{"compound": "MoO3-II", "space_group": "P21/m", "system": "+0.5% uniaxial strain along [010]", "method": "LDA", "average volume per atom [Å3/atom]": 11.9, "experimental value": "unstrained MoO3 (Pnma): volume 12.69 Å³/atom (diffraction)"}
{"compound": "Hf2CaSrO6", "space_group": "Imm2", "method": "TASK", "electron effective mass [m_e]": 0.70}
{"compound": "BiLiO2", "space_group": "R-3m", "method": "GW (G0W0 from PBE)", "theoretical E_g [eV]": 1.76}
{"compound": "Cs2Pb2Cl5Br", "space_group": "Cmmm", "method": "PBEsol", "average volume per atom [Å3/atom]": 36.2}
{"compound": "Zn2CdMg2S5", "space_group": "Imm2", "method": "r2SCAN+D3(BJ)-ATM", "theoretical E_g [eV]": 2.70}
{"compound": "Fe4MnV", "space_group": "P-6m2", "system": "(0001)-plane biaxial strain: +1.5%", "method": "WC", "remark": "doubtful", "net magnetic moment μ [Bohr magnetons per atom]": 1.24}
{"compound": "cadmium bromide (CdBr2)", "system": "nanosheet, constrained to the HgBr2 lattice", "method": "LDA", "E_vac − E_VBM [eV]": 7.25}
{"compound": "Pt5SSe6Te3", "space_group": "P3m1", "system": "(0001)-plane biaxial strain: -1%", "method": "r2SCAN+D3(BJ)", "remark": "doubtful", "unit cell dimension c [Å]": 26.91, "ε_⊥ (normal to the (0001) plane) [%]": 3.089}